DFT results

Crystal & Symmetry & System & Theory & Remark & Work function [eV] & observed \\
\hline
YSc & P-6m2 & (11-20) surface, 5.2 Å film & DFT-LDA & - & 3.15 & - \\
B20 PtAl & P213 & (001) surface, 9.8 Å film & r²SCAN & - & 4.55 & - \\
hexagonal MoN (molybdenum mononitride) & P6$_{3}$/mmc & (10$\bar{1}$0)-oriented surface, slab thickness = 9.8 Å & r²SCAN+D3(BJ)-ATM & - & 4.80 & MoN (phase not stated): work function 5.33 eV (capacitor top electrode material) \\
rhombohedral ordered PbS$_{0.5}$Se$_{0.5}$ (11$\bar{2}$0) & R$\bar{3}$m & slab thickness = 6.5 Å & MS2 & - & 4.35 & - \\
AuCuSn2 & P-3m1 & (10-10) surface, 14.7 Å film & GGA-PBE & - & 4.27 & - \\
InSb & Pmmn & (010) surface, 12.2 Å film & r²SCAN+D3(BJ) & - & 4.37 & InSb (zincblende, F-43m): work function 4.8 eV (300 K) \\
ordered MoSe$_{0.5}$Te$_{1.5}$ & - & 2D sheet & r²SCAN & doubtful & 4.53 & - \\
tetragonal ZrAgGe (0 0 1) & I4/mmm & slab thickness = 21.5 Å & GGA-PBE & - & 3.54 & - \\
orthorhombic TiCoSi$_{4}$ (0 1 0) & Amm2 & slab thickness = 6.9 Å & r²SCAN+rVV10 & - & 4.69 & - \\
LiMnAs & P4/nmm & (100) surface, 9.6 Å film & DFT-LDA & not the ground state & 3.66 & - \\
moncheite (platinum ditelluride) & - & (10$\bar{1}$0)-oriented surface, slab thickness = 10.5 Å & PBE+D3(BJ)-ATM & - & 4.80 & PtTe2 (1T, P-3m1): work function 4.65 eV (single crystal, (001) face, ultraviolet photoelectron spectroscopy) \\
monoclinic ordered Zr$_{0.5}$Ti$_{0.5}$Si (0 1 0) & P2$_{1}$/m & slab thickness = 3.7 Å & GGA-PBEsol & - & 4.06 & - \\
rhombohedral ordered Ge$_{0.5}$Si$_{2.5}$C (11$\bar{2}$0) & R3m & slab thickness = 6.5 Å & PBE+D3(BJ) & - & 4.57 & - \\
monoclinic ordered Hf$_{0.5}$Ti$_{0.5}$NbC$_{2}$ (0 1 0) & C2/m & slab thickness = 6.3 Å & GGA-PBEsol & - & 3.88 & - \\
VPt3 & Pm-3m & (111) surface, 9.0 Å film & DFT-LDA & - & 5.60 & - \\
trigonal WAlN$_{2}$ (11$\bar{2}$0) & P3m1 & slab thickness = 8.9 Å & r²SCAN & - & 3.63 & - \\
hexagonal NbReSi (10$\bar{1}$0) & P$\bar{6}$2m & slab thickness = 11.9 Å & GGA-PBE & - & 4.46 & - \\
orthorhombic ordered NbAs$_{0.5}$P$_{0.5}$ (1 0 0) & Imm2 & slab thickness = 6.7 Å & optB88-vdW & - & 4.85 & - \\
WMoGeSi3 & Amm2 & (010) surface, 6.9 Å film & GGA-PBEsol & - & 4.40 & - \\
fluorite-type Al$_{2}$Cu (1 1 0) & - & slab thickness = 12.2 Å & PBE+D4 & - & 4.52 & - \\
Fe$_{2}$Ni$_{3}$ & - & film, in (100) orientation,, ~7 Å thick ({211} of the parent cubic lattice), outermost Fe replaced by Mn & GGA-PBE & - & 4.23 & - \\
monoclinic ordered Zr$_{0.5}$Ti$_{0.5}$Se$_{2}$ & P2/m & 2D sheet, thickness 1 layer & r²SCAN+SOC & - & 5.46 & - \\
TiHfCN & R3m & (11-20) surface, 9.4 Å film & GGA-PBEsol & - & 3.38 & - \\
VO2 & - & (100) film, about 9 Å thick, with Se for the outermost O & AM05 & - & 5.10 & - \\
CuSe & P63/mmc & (10-10) surface, 13.4 Å film & GGA-PBEsol & - & 5.58 & - \\
cubic NiSi$_{2}$ (nickel disilicide) & Fm$\bar{3}$m & (1 1 1)-oriented surface, slab thickness = 12.4 Å & vdW-DF-cx & - & 4.53 & NiSi2 (Fm-3m): work function 5.03 eV \\
rhombohedral RhCo (11$\bar{2}$0) & R$\bar{3}$m & slab thickness = 5.2 Å & GGA-PBEsol & - & 4.62 & - \\
tetragonal TiWRuCu (1 1 0) & P4mm & slab thickness = 4.4 Å & AM05 & - & 3.76 & - \\
BaCu2As2 & I4/mmm & (100) surface, 10.5 Å film & GGA-PBEsol & - & 3.92 & - \\
orthorhombic W$_{3}$SiGe$_{5}$ (0 1 0) & Fmm2 & slab thickness = 14.1 Å & GGA-PBE & - & 4.36 & - \\
RhPt & P4/mmm & (101) surface, 11.3 Å film & r²SCAN+SOC & - & 5.40 & - \\
CoAuSi2 & Pmn21 & (010) surface, 16.4 Å film & GGA-PBE & - & 4.83 & - \\